MACE-MPA-0 (machine-learned potential) run on WCo2Ge3 (P-4m2, #115) finished: compression modulus = 158 GPa
HSE12s run on Rh3Ti5 (Im-3m, #229) finished: compression modulus = 193 GPa
DFT-r2SCAN run on SnIr2 (Pnma, #62) finished: compression modulus = 235 GPa
MACE-MPA-0 (machine-learned potential) run on Ir2MgO6 (Cmmm, #65) finished: compression modulus = 174 GPa
r2SCAN+rVV10 run on ordered Sn0.5Si1.5O3 (R3, #146) finished: compression modulus = 65 GPa
PET-MAD-S 1.6 (machine-learned potential) run on Sn3Sc2 (Immm, #71) finished: compression modulus = 72 GPa
DFT-PBEsol run on W4Nb2C3N3 (P3m1, #156) finished: compression modulus = 370 GPa
DFT-r2SCAN run on Mg2NaAlSe4 (I-42m) finished: compression modulus = 43 GPa
SevenNet-l3i5 (machine-learned potential) run on Rh2Al2WNb (Imm2, #44) finished: compression modulus = 225 GPa
GFN1-xTB (tight binding) run on Ga2Al4P5As (P3m1) finished: compression modulus = 59 GPa
PET-OMat-S (machine-learned potential) run on Al3CoTi2 (P63/mmc, #194) finished: compression modulus = 124 GPa
DFT-PBEsol run on LiBSe2 (I-42d, #122) finished: compression modulus = 58 GPa
SevenNet-l3i5 (machine-learned potential) run on NbN (I41md, #109) finished: compression modulus = 266 GPa [measured: NbN (hexagonal epsilon, P63/mmc): bulk modulus = 373 GPa (ceramic, 300 K, ultrasonic measurements)]
PET-OMat-S (machine-learned potential) run on Ti4WMn5 (P4/mmm) finished: compression modulus = 179 GPa
rVV10 run on SbI3 (P-31m, #162) finished: compression modulus = 15 GPa
HSEsol run on Al4Nb2Lu (I4/mmm, #139) finished: compression modulus = 129 GPa
SevenNet-l3i5 (machine-learned potential) run on TaZrSi3C5 (Cm, #8) finished: compression modulus = 159 GPa
PET-OMat-S (machine-learned potential) run on CaMg2S3 (C2/m) finished: compression modulus = 66 GPa
PET-OMat-S (machine-learned potential) run on AlZnSbS (R3m, #160) finished: compression modulus = 50 GPa
MACE-MPA-0 (machine-learned potential) run on MoV2TiO6 (R3, #146) (remark: doubtful: it relaxed to a cell whose proportions differ from the given one's by over 8%) finished: compression modulus = 186 GPa
Stillinger-Weber (force field) run on ordered Cd0.75Hg0.25Se0.625Te0.375 (P3m1, #156) finished: compression modulus = 48 GPa
HISS run on YCa2Te3 (P-3m1, #164) finished: compression modulus = 48 GPa
DFT-PBEsol run on RhCsS2 (R3m, #160) finished: compression modulus = 71 GPa
PET-OMat-S (machine-learned potential) run on Pt4TaBa2Si3 (P-4m2, #115) finished: compression modulus = 92 GPa
DFT-PBEsol run on AmI3 (P63/m, #176) finished: compression modulus = 20 GPa
SevenNet-0 (machine-learned potential) run on MnAu3Mg (P21/m) finished: compression modulus = 102 GPa
DFT-PBEsol run on MoZr2Ge6 (C222, #21) finished: compression modulus = 139 GPa
PET-OMat-S (machine-learned potential) run on NbHfO4 (C2/m, #12) finished: compression modulus = 168 GPa
PET-OMAD-S (machine-learned potential) run on BiInPd2Zr2 (I-42d, #122) finished: compression modulus = 112 GPa
PET-OMat-S (machine-learned potential) run on Ti2CoTe4 (C2/m, #12) finished: compression modulus = 54 GPa
CHGNet 0.3.0 (machine-learned potential) run on Ni3CdO4 (Pm-3n, #223) finished: compression modulus = 97 GPa
DFT-r2SCAN run on GaBiSeO6 (P312, #149) finished: compression modulus = 160 GPa